Simulation summary

1. GeSb2SeTe3, sheet, +1% biaxial strain in its plane: GGA-PBEsol average nearest-neighbor distance 2.892 Å, geometric thickness (center to center of the outermost atoms) 10.72 Å, shortest Sb–neighbor distance in the first coordination shell 2.760 Å, d_max from Sb to its first coordination shell 3.132 Å
2. NbMoSe3S, sheet: GGA-PBE average DOS within approximately ±0.2 eV of the Fermi level 0.517 states/eV per atom
3. HfTi2VSi8 (#6): r²SCAN average distance from the V site to its 10 nearest neighbors 2.635 Å
4. Mg2HfGeO6 (#146): SevenNet-0 (machine-learned potential) heat of formation -2.66 eV atom⁻¹
5. cobalt pentlandite (Co9S8), -1% biaxial strain parallel to (001): r²SCAN computed VBM–CBM gap 0.00 eV [lab value: unstrained Co9S8 (Fm-3m): band gap = 0 eV (metallic, no gap)]
6. rocksalt SrTe: GGA-PBEsol crystallographic density D_x 4.961 g cm⁻³, average nearest-neighbor distance 3.303 Å, a-axis lattice constant 6.605 Å, average distance from the Te site to its 6 nearest neighbors 3.303 Å [lab value: density = 4.83 g/cm³ (rock-salt), a = 6.65 Å (rock salt)]
7. LiH (Fm-3m), +3% uniaxial strain along [110]: PBE+D3(BJ) E_strained − E_unstrained 2.132 meV per atom, σ (uniaxial, tension positive) 3.041 GPa
8. HfNb2CrC4 (R3m): GGA-PBEsol magnetic moment 0.20 μ_B/atom
9. In2Ga2AlAs5 (R3m), -0.5% uniaxial strain along [11-20]: PET-OMat-S (machine-learned potential) average volume per atom 26.0 A^3/atom
10. InOF (Fddd), +1.5% biaxial strain in the (010) plane, other dimensions held: GGA-PBE average nearest-neighbor distance 2.181 Å, shortest F–neighbor distance in the first coordination shell 2.168 Å, d_max from F to its first coordination shell 2.168 Å
11. TiTaC2 (#59), +2.4% [100] uniaxial strain, lateral dimensions fixed: GGA-PBEsol computed VBM–CBM gap 0.00 eV
12. ordered TiTa1.5Nb1.5C2 (#156), uniaxial [0001] strain of -1.5%: SCAN computed VBM–CBM gap 0.00 eV
13. GeSb2Te4 (#119): AM05 (remark: doubtful: it includes the strain energy of another functional's geometry) heat of formation 0.01 eV atom⁻¹ [lab value: GeSb2Te4 (layered tetradymite-like, R-3m): formation enthalpy = -79.14 kJ/mol (298 K, silver-saturated, extrapolated from 455-505 K, EMF of galvanic cells)]
14. CrSe2 (P63/mmc), +1% biaxial strain in the (0001) plane: rev-vdW-DF2 a-axis lattice constant 3.227 Å, c lattice constant 12.68 Å, crystallographic density D_x 6.097 g cm⁻³, average nearest-neighbor distance 2.432 Å, shortest Cr–neighbor distance in the first coordination shell 2.432 Å, d_max from Cr to its first coordination shell 2.432 Å
15. Ruddlesden-Popper Sr2ZrO4 (#139), -3% biaxial strain parallel to (001): HSE06@PBE computed VBM–CBM gap 5.46 eV
16. VAl2Ge (P4/mmm): SevenNet-l3i5 (machine-learned potential) G_H 22.05 GPa, Hill Young's modulus E_H 62.17 GPa, elastic stiffness c11 144.0 GPa, elastic stiffness c12 93.37 GPa, elastic stiffness c13 104.7 GPa, elastic stiffness c33 142.8 GPa
17. rocksalt LuN: PET-MAD-S 1.6 (machine-learned potential) (remark: without LO-TO splitting) highest optical phonon frequency at Γ 322 cm^-1 [lab value: LuN (Fm-3m): highest zone-centre phonon = 273 cm⁻¹ (film, far-infrared FTIR)]
18. Co2Ni2PbGe (#156): CHGNet 0.3.0 (machine-learned potential) (remark: doubtful: it relaxed to a cell whose proportions differ from the given one's by over 8%) average volume per atom 14.3 A^3/atom
19. Mn2P (#189), treated as non-magnetic: RPBE average DOS within approximately ±0.2 eV of the Fermi level 1.166 states/eV per atom, total energy relative to the ferromagnetically initialized calculation 211.6 meV per Mn atom
20. Rh3PtNi2Al6 (P4mm): GGA-PBEsol average volume per atom 13.0 A^3/atom
21. CdMnTe2 (#123): GGA-PBEsol (remark: not the ground state; doubtful: it includes the strain energy of another functional's geometry) energy relative to the P-3m1 phase 11.42 meV per atom
22. CaCoSO (Cmcm): GGA-PBE heat of formation -1.40 eV atom⁻¹
23. BaGa2H2 (P-3m1): PET-OMat-S (machine-learned potential) average volume per atom 17.9 A^3/atom [lab value: volume = 17.40 Å³/atom (diffraction)]
24. cubic perovskite CsCdF3, +3.6% shear, axes [001] and [110]: GGA-PBE average nearest-neighbor distance 2.460 Å, shortest F–neighbor distance in the first coordination shell 2.280 Å, d_max from F to its first coordination shell 2.280 Å
25. Ta3SbO10 (#25): r²SCAN computed VBM–CBM gap 1.85 eV
26. Ga4SeS3 (P3m1), +1.5% biaxial strain in the (0001) plane: PBE+D3(BJ) (remark: doubtful) E_strained − E_unstrained 3.461 meV per atom
27. BiSbO2Te2 (#65), at a pressure of 3 GPa: GGA-PBE d_max from O to its first coordination shell 2.280 Å, relative change in volume ΔV/V_0 -4.230 %
28. ZrSnS4 (#164): HSE computed VBM–CBM gap 1.57 eV
29. alpha-SnSe: rev-vdW-DF2 a-axis lattice constant 11.69 Å, unit-cell parameter b 4.198 Å, c lattice constant 4.462 Å, crystallographic density D_x 5.996 g cm⁻³, average nearest-neighbor distance 2.780 Å, shortest Sn–neighbor distance in the first coordination shell 2.780 Å [lab value: a = 11.48 Å (orthorhombic Pnma, Pnma setting, powder X-ray diffraction, on the paper's own axes), density = 6.18 g/cm³ (orthorhombic)]
30. LiCu3Al4O8 (#5), -1.5% biaxial strain parallel to (010): GGA-PBEsol a-axis lattice constant 7.337 Å, unit-cell parameter b 7.697 Å, c lattice constant 6.298 Å, crystallographic density D_x 4.048 g cm⁻³, average nearest-neighbor distance 1.797 Å, shortest Cu–neighbor distance in the first coordination shell 1.881 Å
31. Ti2CdSi (#139): PET-OMAD-S (machine-learned potential) average volume per atom 15.9 A^3/atom
32. ordered Zr0.5Hf0.5O2 (#115), uniaxial [110] strain of +3.6%: r²SCAN+rVV10 computed VBM–CBM gap 4.39 eV